Sc8As3Te4S (R-3m) was studied in r2SCAN, where its reflectivity for light of wavelength 450 nm equals 29 %, its reflectivity for light of wavelength 550 nm equals 31 %, its reflectivity for light of wavelength 633 nm equals 32 % and its reflectivity for light of wavelength 650 nm equals 33 %.

Ta2WMo3 (Cmmm) was studied in r2SCAN, where its CIE 1976 lightness equals 77, its color coordinate a* equals 3, its b* value equals 0.00 and its CIELAB chroma C* equals 3.

FrNbBr6 (C2/c) was studied in r²SCAN+rVV10, where its mean Fr Bader volume equals 40.6 Å3, its mean Nb Bader volume equals 12.1 Å3 and its mean Br Bader volume equals 35.4 Å3.

LaCu2Zn4 (I4/mmm) was studied in r2SCAN, where its ρλ along the worst axis equals 16.5 ×10⁻¹⁶ Ω m².

Within r2SCAN, ZrNb3Ga2C2 (P3m1) is found to have an ε_2^inter(0.5 eV) of 44, an ε_2^inter(0.75 eV) of 31, an ε_2^inter(1 eV) of 31, an ε_2^inter(1.25 eV) of 26, an ε_2^inter(1.5 eV) of 22 and an ε_2^inter(2 eV) of 18.

Within r2SCAN, Ca3Cu8Zn (R3m) is found to have a calculated band-gap energy of 0.00 eV.

Within r2SCAN, Hf3As2 (Pnma) is found to have a Hf-5d N(E_F) per eV per Hf atom of 0.58, an As-4s N(E_F) per eV per As atom of 0.009 and an As-4p N(E_F) per eV per As atom of 0.065.

Na2Y3AgSe6 (C2/m) was studied in r²SCAN+rVV10, where its formation enthalpy equals -1.79 eV atom⁻¹.

Pd3Cu2Zn (P4/mmm) was studied in r2SCAN, where its compression modulus equals 170 GPa.

Within r2SCAN, PtAlO2 (R-3m) is found to have a CIE 1976 lightness of 62, a color coordinate a* of 8, a b* value of -1 and a CIELAB chroma C* of 8.

MnPt4Zn3 (I4/mmm) was studied in r2SCAN, where its ρλ along the worst axis equals 22.9 ×10⁻¹⁶ Ω m².

Within r2SCAN, ZrNi6Ge6 (P6/mmm) is found to have a DOS(E_F) of 0.70 per eV per atom.

Within r²SCAN+U, NaCr(SO4)2 (P-3) is found to have a convex hull distance ΔE_hull of 23 meV per atom and a crystal density of 3.08 g cm⁻³.

Zr3Ni3Zn (Cmcm) was studied in r2SCAN, where its ε_2^inter(3 eV) equals 14 and its ε_2^inter(5 eV) equals 7.2.

LaYCu (I4mm) was studied in r2SCAN, where its ε_2^inter(3 eV) equals 8.1 and its ε_2^inter(5 eV) equals 6.1.

Within r2SCAN, DyAg2In (Fm-3m) is found to have a Dy-5d N(E_F) per eV per Dy atom of 0.72, an Ag-4d N(E_F) per eV per Ag atom of 0.045, an In-5s N(E_F) per eV per In atom of 0.019 and an In-5p N(E_F) per eV per In atom of 0.33.

Sr5Mn2N6 (C2/c) was studied in r2SCAN, where its modulus of rigidity equals 40.5 GPa, its modulus of elasticity equals 104 GPa, its Poisson ratio (ν) equals 0.28, its crystal density equals 4.75 g cm⁻³, its incompressibility K equals 79.5 GPa and its A^U equals 0.35.

Ca2Pd2Si (C2/c) was studied in r2SCAN, where its average Bader charge of Ca equals 1.37 e, its average Bader charge of Pd equals -1.23 e and its average Bader charge of Si equals -0.27 e.

zinc metavanadate (ZnV2O6) (P-1) was studied in r2SCAN, where its volume per atom equals 11.1 Å³/atom. When ZnV2O6 (C2) is measured, the volume is 11.07 Å³/atom (diffraction).

HfZrMoPd (P4mm) was studied in r2SCAN, where its palladium electric field gradient (V_zz) equals -9.55 ×10²¹ V/m², its η_Q(Pd) equals 0.00, its magnitude of C_Q(Pd) equals 152 MHz and its max. NQR freq. (Pd) equals 45.7 MHz.

Within r2SCAN, Ba2AuIn7 (P-4m2) is found to have an ε_2^inter(3 eV) of 13 and an ε_2^inter(5 eV) of 4.5.

The 193Ir Mössbauer spectrum of NiIr3Ge4 (Pm) was studied in r2SCAN, where its mean isomer shift δ with respect to metallic iridium equals -0.56 mm/s.

MgMn2F6 (R-3) was studied in r²SCAN+U, where its calculated minimum vertical gap between the valence and conduction bands equals 3.89 eV.

Cs2MgMnBr6 (R-3m) was studied in r²SCAN+U+rVV10, where its magnesium electric field gradient (V_zz) equals -0.037 ×10²¹ V/m², its η_Q(Mg) equals 0.07, its magnitude of C_Q(Mg) equals 0.176 MHz and its max. NQR freq. (Mg) equals 0.053 MHz.